{"formula": "FePtPd", "sg": "P3m1", "xc": "EAM (force field)", "remark": "not the ground state", "elastic constant C44 [GPa]": 53.49, "Poisson's ratio (Hill average)": 0.365, "longitudinal speed of sound in a polycrystal [km/s]": 4.500, "transverse speed of sound in a polycrystal [km/s]": 2.073, "elastic Debye temperature [K]": 291.7}
{"formula": "Cu2GaAlO4", "sg": "C2/m", "xc": "mBJ", "theoretical band gap [eV]": 1.59, "experiment": "CuAl0.5Ga0.5O2 (alloy, R-3m): band gap 2.84 eV (optical absorption)"}
{"formula": "Ta3HfC2", "sg": "P63/mmc", "xc": "MACE-MPA-0 (machine-learned potential)", "lowest optical phonon at the zone centre (negative if imaginary) [cm⁻¹]": 18.81}
{"formula": "MgZnSe2", "sg": "R3m", "xc": "MACE-MPA-0+D3(BJ) (machine-learned potential)", "shear modulus (Hill average) [GPa]": 20.51, "Young's modulus (Hill average) [GPa]": 54.87, "elastic constant C11 [GPa]": 91.09, "elastic constant C12 [GPa]": 42.37, "elastic constant C13 [GPa]": 35.56, "elastic constant C33 [GPa]": 98.63}
{"formula": "Pb6S5Se", "sg": "C2/m", "case": "+1.5% biaxial strain in the (001) plane", "xc": "DFT (r2SCAN)", "volume [Å³ per atom]": 27.6}
{"formula": "Au5Sn", "sg": "R32", "xc": "PW91", "formation energy [eV per atom]": -0.05, "experiment": "formation enthalpy -34.8 kJ/mol (ζ′, hcp)"}
{"formula": "CdIn", "sg": "Pmmn", "case": "-4.5% biaxial strain in the (001) plane", "xc": "DFT (PBE)", "density of states within about 0.2 eV of the Fermi level [states/eV per atom]": 0.413}
{"formula": "SrC2N2Se2", "sg": "C2/c", "case": "on the lattice of SrC2N2S2", "xc": "optB88-vdW", "remark": "doubtful", "electron effective mass [electron masses]": 1.47}
{"formula": "MgZn4O5", "sg": "I-4m2", "xc": "rigid-ion Morse (force field)", "elastic constant C44 [GPa]": 66.10, "Poisson's ratio (Hill average)": 0.385, "longitudinal speed of sound in a polycrystal [km/s]": 6.113, "transverse speed of sound in a polycrystal [km/s]": 2.647, "elastic Debye temperature [K]": 391.7}
{"formula": "In2PSb", "sg": "P3m1", "case": "P3m1 order with 50% unlike pairs", "xc": "DFT (PBE)", "energy relative to the P3m1 order with 25% unlike pairs [meV/atom]": 3.830}
{"formula": "PdO2", "sg": "I41/amd", "case": "-0.5% uniaxial strain along [001]", "xc": "DFT (PBE)", "lattice constant a [Å]": 3.983, "lattice constant c [Å]": 9.721, "density [g/cm³]": 5.963, "mean distance to the nearest neighbour [Å]": 1.984, "shortest distance from O to its first shell of neighbours [Å]": 1.984, "longest distance from O to its first shell of neighbours [Å]": 2.041, "experiment": "unstrained PdO2 (rutile, P42/mnm): density 7.44 g/cm³ (powder, pycnometric)"}
{"formula": "HfZrSi2O8", "sg": "I-4m2", "xc": "MS2", "theoretical band gap [eV]": 5.24}
{"formula": "In3SbP2", "sg": "I-4m2", "xc": "WC", "volume [Å³ per atom]": 28.7}
{"formula": "ZrSi2C2Sn", "sg": "Imm2", "xc": "DFT (PBE)", "density of states within about 0.2 eV of the Fermi level [states/eV per atom]": 0.519}
{"formula": "GaAlS3", "sg": "Cm", "xc": "DFT (PBEsol)", "volume [Å³ per atom]": 18.8}
{"formula": "fluorite ZrO2", "xc": "DFT (PBEsol)", "lattice constant a [Å]": 5.064, "density [g/cm³]": 6.302, "mean distance to the nearest neighbour [Å]": 2.193, "experiment": "a = 5.08 Å (fluorite), density 6.09 g/cm³ (cubic, approximate)"}